Computed values

| compound | space group | system | method | remark | result | expt. |
|---|---|---|---|---|---|---|
| MgZnO2 | P3m1 | at 10 GPa | DFT-PBEsol | - | unit-cell edge length a 3.217 angstrom; unit cell dimension c 4.948 angstrom; density ρ 4.556 g cm⁻³; average nearest-neighbor distance ⟨dNN⟩ 1.930 angstrom; minimum first-shell coordination distance d_min of Zn 1.939 angstrom; largest Zn–ligand distance in the first coordination shell 1.950 angstrom | - |
| TaCoCuAl | P4mm | - | DFT-PBE | - | formation enthalpy -0.25 eV/atom | - |
| Fe5Co3Ni2 | P4/mmm | - | DFT (LDA) | - | calculated electronic band gap 0.00 eV | - |
| Th2Ag | I4/mcm | - | DFT-PBEsol | - | elastic constant C33 117.1 GPa; elastic constant C44 35.56 GPa; Poisson's ratio (Voigt–Reuss–Hill average) 0.341; vL (polycrystal) 3.207 km/s; speed of sound (shear waves, polycrystal) 1.577 km/s; Debye temperature from elastic constants 176.2 K | - |
| SnSi3 | P3m1 | -1.6% biaxial strain in the (0001) plane | DFT-PBE | - | average volume per atom 23.3 A^3/atom | - |
| spinel CoCr2O4 | Fd-3m | - | DFT-PBEsol | - | formation enthalpy -1.61 eV/atom | formation enthalpy = -1430 kJ/mol (298 K, thermochemical tables) |
| Mg3ZnO4 | Pm-3m | - | WC | doubtful: it includes the strain energy of another functional's geometry | relative energy E_rel (reference: P4/mmm structure) -2.71 meV atom⁻¹ | - |
| InBAs2 | R3 | - | PBE+D3(BJ) | - | average volume per atom 22.0 A^3/atom | - |
| Zn3InAlO6 | R3m | ε_[0001] = +2%, uniaxial | DFT-PBEsol | - | calculated direct band gap 1.233 eV | - |
| Sc4InN5 | I4/mmm | - | SCAN | doubtful: it includes the strain energy of another functional's geometry | formation enthalpy -1.74 eV/atom | - |
| Pd2CuSn | P-6m2 | - | DFT-r2SCAN | doubtful: it includes the strain energy of another functional's geometry | formation enthalpy -0.15 eV/atom | - |
| ZnHgSTe | R3m | - | DFT-PBEsol | - | average volume per atom 26.6 A^3/atom | - |
| Cs5RbBr6 | P2/m | - | vdW-DF-cx | - | calculated direct band gap 4.272 eV | - |
| ScGeBi3Te7 | P3m1 | - | GLLB-SC | - | electron effective mass m* 0.21 m₀ | - |
| TiMo2ReS8 | P-6m2 | applied [11-20]–[1-100] shear of +4.5% | rev-vdW-DF2 | - | E(ε) − E(0) 4.989 meV atom⁻¹; τ 2.097 GPa | - |
| InGa3Te4 | P3m1 | - | r²SCAN+D3(BJ) | doubtful: it includes the strain energy of another functional's geometry | formation enthalpy -0.40 eV/atom | - |
| ZrCoAs | F-43m | - | DFT-PBE | - | unit-cell edge length a 5.839 angstrom; density ρ 7.509 g cm⁻³; average nearest-neighbor distance ⟨dNN⟩ 2.528 angstrom | - |
| CPb3 | P-4m2 | +3% biaxial strain parallel to (001) | rSCAN | - | DOS within ~0.2 eV of EF 0.515 states/eV per atom; average Fermi velocity 6.761 10⁵ m/s | - |
| Mg2SnSiAs4 | I-4 | -3% biaxial (110) strain at constant perpendicular cell length | DFT-PBEsol | - | average nearest-neighbor distance ⟨dNN⟩ 2.411 angstrom; minimum first-shell coordination distance d_min of Mg 2.539 angstrom; largest Mg–ligand distance in the first coordination shell 2.584 angstrom | - |
| Hf3TiSe4Te4 | - | nanosheet, lattice parameters set to Hf3ZrSe4Te4 values | rSCAN | doubtful | DOS within ~0.2 eV of EF 0.161 states/eV per atom | - |
| Ge3Si3N8 | P-6 | - | DFT-PBE | - | lowest q = 0 optical phonon frequency ν_opt (minus sign if imaginary) 137.0 cm⁻¹ | - |
| ScGaAl6N8 | C2/m | -1.5% biaxial strain in the (100) plane | DFT-PBEsol | - | largest Ga–ligand distance in the first coordination shell 2.158 angstrom; perpendicular strain ε⊥ along the (100) normal 1.222 % | - |
| MgCd2Se3 | P3m1 | P3m1 order with 33% unlike pairs | DFT-PBEsol | doubtful: it includes the strain energy of another functional's geometry | formation enthalpy -0.75 eV/atom | - |
| LaSbRu2O6 | R32 | - | CHGNet 0.3.0 (machine-learned potential) | - | lowest q = 0 optical phonon frequency ν_opt (minus sign if imaginary) -111.4 cm⁻¹ | - |
| MnGa4 | Im-3m | - | DFT-PBE | - | average volume per atom 17.7 A^3/atom | - |
| FeCo2NiB4 | Pm | under 8 GPa pressure | DFT (LDA) | - | maximum site-projected spin moment 0.000 μ_B | - |
| AlB2N3 | Cm | +2.4% biaxial strain in the (001) plane | rev-vdW-DF2 | - | unit-cell edge length a 4.751 angstrom; lattice parameter b 8.132 angstrom; unit cell dimension c 3.191 angstrom; density ρ 2.723 g cm⁻³; average nearest-neighbor distance ⟨dNN⟩ 1.547 angstrom; minimum first-shell coordination distance d_min of Al 1.865 angstrom | - |
| RhCu2Al3 | Fmm2 | - | DFT-PBEsol | - | density ρ 6.225 g cm⁻³; average nearest-neighbor distance ⟨dNN⟩ 2.472 angstrom; unit-cell edge length a 4.700 angstrom; lattice parameter b 9.246 angstrom; mean bond length between the Rh site and its 13 nearest neighbours 2.775 angstrom | - |
| SiGe | I-4m2 | -2.4% biaxial strain parallel to (001) | DFT-PBEsol | without LO-TO splitting | highest phonon wavenumber at q = 0 (without LO–TO splitting) 487 cm⁻¹ | Si0.5Ge0.5 (diamond-type random alloy, Fd-3m): highest zone-centre phonon = 490 cm⁻¹ (film, 300 K, Raman scattering) |
| TiWRuPt | P4mm | - | DFT-r2SCAN | - | formation enthalpy -0.33 eV/atom | - |
| Cd7Si | P4/mmm | +1% axial strain along [001] at fixed cross-section | DFT-PBEsol | doubtful: the k-mesh, or the interpolation on it, may be too coarse | average nearest-neighbor distance ⟨dNN⟩ 3.058 angstrom; minimum first-shell coordination distance d_min of Si 3.058 angstrom; largest Si–ligand distance in the first coordination shell 3.066 angstrom | - |
| Hf4Co7Ge6 | Im-3m | +0.75% biaxial strain parallel to (110) | rev-vdW-DF2 | - | DOS within ~0.4 eV of EF 0.492 states/eV per atom | - |